Calculated properties

| Compound | Space group | experimental value | Method | Bulk modulus [GPa] |
|---|---|---|---|---|
| Al3 As4 In1 | Pmn2₁ | - | r2SCAN meta-GGA | 71 |
| BaLaCuThS5 | Fmmm | - | r2SCAN meta-GGA | 69 |
| Cd1 Hf2 Mn1 O7 | Cmcm | - | r2SCAN meta-GGA | 209 |
| Ba8 Hf1 Lu3 O24 Ta4 | Pm3̄m | - | r2SCAN meta-GGA | 163 |
| H2 In1 La1 Ni1 | Amm2 | - | r2SCAN meta-GGA | 79 |
| Cs1 S4 Ta3 Te2 | Amm2 | - | r2SCAN meta-GGA | 34 |
| Sr4AcAsSe4 | I4/m | - | r2SCAN+rVV10 | 49 |
| ScHf4N4 | I4/m | - | r2SCAN meta-GGA | 222 |
| Be2GeSiP4 | I-42m | - | r2SCAN+rVV10 | 99 |
| As1 Mg2 Pt4 | P4/mmm | - | r2SCAN meta-GGA | 160 |
| Ni16 Sb2 Sn14 Zr15 | Fmm2 | - | r2SCAN meta-GGA | 126 |
| N7 Sn1 Y7 | P4/mmm | - | r2SCAN meta-GGA | 133 |
| C2 Hg3 Mo1 Nb3 Pd1 | P3̄m1 | - | r2SCAN meta-GGA | 151 |
| Ga1 Pd1 Sn1 | F4̄3m | - | r2SCAN meta-GGA | 96 |
| F3 K3 O3 Ta1 Tl1 | I4mm | - | r2SCAN+rVV10 | 62 |
| IrZn | P-6m2 | - | r2SCAN meta-GGA | 234 |
| Co8 F1 I1 O31 S7 | Cm | - | r2SCAN+U | 77 |
| Ba1 Rh2 Se4 | Pmmn | - | r2SCAN+rVV10 | 62 |
| half-Heusler ScNiSb | F-43m | - | r2SCAN+rVV10 | 116 |
| In1 La1 S2 | P6₃/mmc | - | r2SCAN+rVV10 | 44 |
| Ge1 Ni1 V6 | Pm3̄ | - | DFT (PBEsol) | 207 |
| FeNi2Cu | P4/mmm | - | r2SCAN meta-GGA | 195 |
| Br9 In4 K5 | I4/mmm | - | r2SCAN+rVV10 | 19 |
| C40 TiSi₂ | P6₂22 | TiSi2 (Fddd): bulk modulus 148.9 GPa (single crystal, Hill average of Nakamura's measured elastic constants) | DFT (PBEsol) | 154 |